DFT results

NiNbB<sub>2</sub> (No. 62) | PBE | shear modulus: 176 GPa | Young's modulus: 434 GPa
CrAl<sub>2</sub>FeO<sub>6</sub> (No. 7) | r2SCAN+U | bulk modulus: 236 GPa
Nb<sub>2</sub>SrBaO<sub>6</sub> (No. 123) | r2SCAN | volume: 13.5 Å³ per atom
Bi<sub>2</sub>OCl<sub>2</sub>F<sub>2</sub> (No. 12), (20-1) facet | r2SCAN+rVV10 | surface energy: 0.24 J/m²
FeBiPbSe<sub>4</sub> (No. 44) | r2SCAN | formation energy: -0.41 eV per atom
monoclinic SrCdFe$_{2}$O$_{6}$ (P2$_{1}$, monoclinic) | r2SCAN | largest atomic moment: 3.47 μB | magnetisation: 0.00 T | size of the spin polarisation at Fermi level: 0.0 % | lead of parallel spins over the best other order: -8 meV per magnetic atom
CsCu2Cl3 (Cmcm) | HSE06 | volume: 28.2 Å³ per atom [measured: volume = 26.35 Å³/atom (diffraction)]
CuTe<sub>2</sub>F (No. 4) | HSE06 | calculated band gap: 1.19 eV
InNi<sub>2</sub>La (No. 51) | r2SCAN | shear modulus: 28.1 GPa | Young's modulus: 76 GPa
FeY<sub>6</sub>Te<sub>2</sub> (No. 189) | PBE | volume: 26.9 Å³ per atom
Tl3U4O12 (P4/mmm), pH: 7 | a Pourbaix diagram (r2SCAN, with tabulated energies of ions and oxides) | driving force to decompose in water at pH 7 and 1.23 V: 0.17 eV per atom | share of its atoms other than O and H that dissolve or leave as gas at pH 7 and 1.23 V: 0.0 %
FeB-type manganese monoboride | PBE | density: 6.56 g/cm³ | energy above competing phases: -63 meV/atom | cohesive energy: 5.56 eV/atom | states at Fermi level: 0.50 per eV per atom [measured: density = 6.2 g/cm³ (288 K)]
UO<sub>2</sub>(OH)<sub>2</sub>·H<sub>2</sub>O (No. 11) | r2SCAN+rVV10 | formation energy: -1.91 eV per atom [measured: UO3(H2O)2 (β, Pbca): formation enthalpy = -1826.7 kJ/mol (298.15 K)]
GaHCl2 (P-1) | r2SCAN+rVV10 | density: 2.72 g/cm³ | cohesive energy: 2.91 eV/atom
LiSn2P2 (R-3m) | rev-vdW-DF2 | formation energy: -0.26 eV per atom
monoclinic Tl$_{3}$MnFeS$_{4}$ (C2, monoclinic) | r2SCAN | largest atomic moment: 3.62 μB | magnetisation: 0.00 T | lead of parallel spins over the best other order: -505 meV per magnetic atom